Within r²SCAN, SnGe4SiN8 (space group R3m) is found to have a computed direct band gap of 2.060 eV.

Within rMGGAC, Ba2AuTlO4 (space group P4/mmm) (on the lattice of Ba2AuInO4) is found to have a computed direct band gap of 1.542 eV.

Ge4RuP4 (space group P1) (+3% biaxial strain in the (001) plane) was studied in HSE06, where its computed direct band gap equals 1.793 eV, its strain-induced change in total energy equals 22.55 meV/atom and its mean in-plane stress σ_∥ (positive = tensile) equals 6.396 GPa.

Within ωB97X, Al4AsSb3 (space group Pmm2) is found to have a computed direct band gap of 5.717 eV.

Within evGW0@r2SCAN, BeCd2Se3 (space group P3m1) is found to have a computed direct band gap of 2.022 eV.

In the lab, unstrained Te (P3121) shows a band gap of 0.34 eV (crystalline Te). Within GW (G0W0@r2SCAN), Te (space group P3_121) (+1% strain applied along the [0001] axis) is found to have a computed direct band gap of 0.969 eV.

Within M11, In4PBi2Sb (space group P-4m2) (remark: doubtful: the run may have ended in a false, metastable or unconverged electronic or spin state) is found to have a computed direct band gap of 1.512 eV.

YP5 (space group P2_1/m) (+0.8% strain applied along the [010] axis) was studied in HSE06, where its computed direct band gap equals 1.348 eV, its strain-induced change in total energy equals 0.658 meV/atom and its applied uniaxial stress (σ > 0 for tension) equals 1.304 GPa.

In the lab, unstrained ZnS (sphalerite, F-43m) shows a band gap of 3.54 eV (298 K). Within LDA, 15R-ZnS (-4.5% strain applied along the [1-100] axis) is found to have a computed direct band gap of 2.288 eV.

In4C2SSe (space group I-4) was studied in revTPSS, where its computed direct band gap equals 0.446 eV.

Within r²SCAN, HfSSe (space group P-3m1) is found to have a computed direct band gap of 1.892 eV.

V4Co4SiGe3 (space group P-43m) (external pressure of 8 GPa) was studied in GW (G0W0@PBEsol), where its computed direct band gap equals 1.386 eV.

Within r²SCAN, Rb4AuHCl2 (space group P2/m) is found to have a computed direct band gap of 2.895 eV.

In the lab, In0.5Ga0.5N (alloy, wurtzite, P63mc) shows a band gap of 1.75 eV (film, 295 K, optical absorption). InGaN2 (space group R3m) was studied in PBE0-1/3, where its computed direct band gap equals 2.550 eV.

pyrophyllite dehydroxylate (Al2Si4O11) (-0.75% strain applied along the [010] axis) was studied in DD-r2SCANH, where its computed direct band gap equals 8.810 eV.

Cs2Bi2O5 (space group P1) (-2.25% strain applied along the [100] axis) was studied in HSEsol, where its computed direct band gap equals 2.438 eV.

Within r2SCAN+rVV10, Mg6SnO8 (space group Fm-3m) is found to have a computed direct band gap of 4.669 eV.

Within HSE06, CsBrCl2 (space group R-3m) is found to have a computed direct band gap of 4.129 eV, a directional harmonic mean hole mass ⟨1/m_h*⟩⁻¹ of 2.695 m_0, a VRH shear modulus G of 4.55 GPa, a polycrystalline Young's modulus (Hill) of 11.79 GPa, an elastic stiffness constant C11 of 15.62 GPa and an elastic stiffness constant C12 of 7.27 GPa.

Within HSE06, Ge (space group P4_32_12) (+3.38% [110]/[001] shear strain) is found to have a computed direct band gap of 0.945 eV, a strain-induced change in total energy of 4.143 meV/atom and a shear stress τ of 1.888 GPa.

Cu2HgTiSSe3 (space group Cm) (+1.5% [001]/[010] shear strain) was studied in HSE06, where its computed direct band gap equals 1.241 eV.

Within HSE06, SrLaPSe (space group R3m) (-0.8% biaxial strain in the (0001) plane) is found to have a computed direct band gap of 1.842 eV.

In experiments on unstrained ZnO (P63mc), the band gap is 3.37 eV (powder, 10 K, photoluminescence). ZnO (space group R3m) (+4.5% uniaxial strain along [0001]) was studied in DD-PBE0, where its computed direct band gap equals 2.131 eV.

In the lab, unstrained ZnSnO3 (R3c) shows a band gap of 3.4 eV. LN-type ZnSnO3 (+4.5% strain along [1-100], no Poisson relaxation) was studied in HSE06, where its computed direct band gap equals 2.720 eV.

SnGeS4 (space group I-4) (+4.5% biaxial strain in the (100) plane) was studied in GGA-PBEsol, where its computed direct band gap equals 1.982 eV.